BaSr2Ta2Si2N8 in Pca21 by r²SCAN => volume per atom 16.2 Å^3/atom
Al2ScLa3O9 in P-3c1 by r²SCAN => volume per atom 11.7 Å^3/atom
Ba3Lu4O9 in R32 by r²SCAN => volume per atom 16.2 Å^3/atom [observed: Ba3Lu4O9 (R3): volume = 16.24 Å³/atom (diffraction)]
Nb4TiHfO8N4 in Pc by HSE => volume per atom 10.6 Å^3/atom
Ru4ThAs10P2 in C2/m by GGA-PBEsol => volume per atom 17.5 Å^3/atom
MoNbTaSi6 in C222 by r²SCAN => volume per atom 14.1 Å^3/atom
KV4O8 in I4/m by r²SCAN => volume per atom 11.1 Å^3/atom [observed: volume = 11.13 Å³/atom (diffraction)]
Cs2AgNbTe4 in C2 by r2SCAN+rVV10 => volume per atom 39.1 Å^3/atom
Nb2YN4 in Cmcm by r²SCAN => volume per atom 11.7 Å^3/atom
Be3Si2 in P-3 by r²SCAN => volume per atom 12.8 Å^3/atom
LiBi2VO6 in R3 by r²SCAN => volume per atom 12.4 Å^3/atom
BaRb2GeTe4 in I-42m by r2SCAN+rVV10 => volume per atom 38.4 Å^3/atom
SnHfO3 in R3m by r²SCAN => volume per atom 14.4 Å^3/atom
GaMnY in Imma by r²SCAN => volume per atom 19.6 Å^3/atom
NdKO2 in P63/mmc by r2SCAN+rVV10 => volume per atom 17.5 Å^3/atom
Mg4HfN4 in P-1 by r²SCAN => volume per atom 12.7 Å^3/atom
Al2Y2Rb2OS6 in P-31m by r²SCAN => volume per atom 23.9 Å^3/atom
La2Si3O9 in P63/m by r2SCAN0 => volume per atom 14.4 Å^3/atom
Pd5Li6As in C2/m by r²SCAN => volume per atom 13.7 Å^3/atom
Ag4TlS3 in P4/mmm by r²SCAN => volume per atom 21.8 Å^3/atom
La2BaGeSe2 in P-3m1 by HSE => volume per atom 32.0 Å^3/atom
Mg5CuO6 in C2/m by r2SCAN+U => volume per atom 9.3 Å^3/atom
AuCdCsTe2 in Cccm by r2SCANh => volume per atom 37.4 Å^3/atom
stannite SnZnAg2S4 by HSE => volume per atom 23.2 Å^3/atom